- rhombohedral In₂Ga₂AlN₅ (space group No. 160): DFT-PBEsol volume 12.8 Å³ per atom
- CuPt-ordered InGaAs2 (space group R3m): LAK volume 26.9 Å³ per atom
- Co (space group Fm-3m), no spin: DFT-PBEsol volume 9.8 Å³ per atom [observed: Co (Fm-3m): volume = 11.13 Å³/atom (291 K, diffraction)]
- orthorhombic HfSiO₄ (hafnium silicate) (space group No. 69), under uniaxial strain of -2.4% in the [010] direction: DFT-PBEsol volume 23.4 Å³ per atom [observed: unstrained HfSiO4 (I41/amd): volume = 10.73 Å³/atom (diffraction)]
- GeSi7 (space group R3): GFN1-xTB (tight binding) volume 20.5 Å³ per atom
- monoclinic Sn₄S₅Se₂Te (space group No. 8), (001) in-plane biaxial strain of +0.75%: DFT-PBEsol volume 25.5 Å³ per atom
- monoclinic W₃Ag (space group No. 10), (010) in-plane biaxial strain of +1%: EAM (force field) volume 16.8 Å³ per atom
- monoclinic GaAlO₃, under uniaxial strain of -1.6% in the [100] direction: DFT-PBEsol volume 10.0 Å³ per atom